| Crystal | Space group | System | Method | Cell volume per atom [Å^3/atom] | experiment |
|---|---|---|---|---|---|
| SrIr2 | Fd-3m | - | PET-OMAD-S (machine-learned potential) | 19 | - |
| half-Heusler MgPtSb | F-43m | - | revTPSS | 21 | - |
| trigonal Al$_2$LaGe$_2$ | P$\bar{3}$m1, no. 164 | +1% [0001] uniaxial strain | DFT-PBEsol | 22 | unstrained Al2LaGe2 (P-3m1): volume 22.43 Å³/atom (diffraction) |
| orthorhombic Pd$_2$BaAs$_2$ | Fmmm, no. 69 | - | DFT-PBEsol | 21 | - |
| γ-MoC | P$\bar{6}$m2, no. 187 | at p = 20 GPa | DFT-PBE | 10 | - |
| L12 YPt3 | Pm-3m | - | DFT-PBEsol | 17 | volume 16.93 Å³/atom (diffraction) |
| cubic HgTe | F$\bar{4}$3m, no. 216 | - | PBE+D3(BJ) | 36 | volume 33.50 Å³/atom (diffraction) |
| trigonal GaBPSb | P3m1, no. 156 | biaxially strained by +3% in the (0001) plane | MACE-MPA-0+D3(BJ) (machine-learned potential) | 20 | - |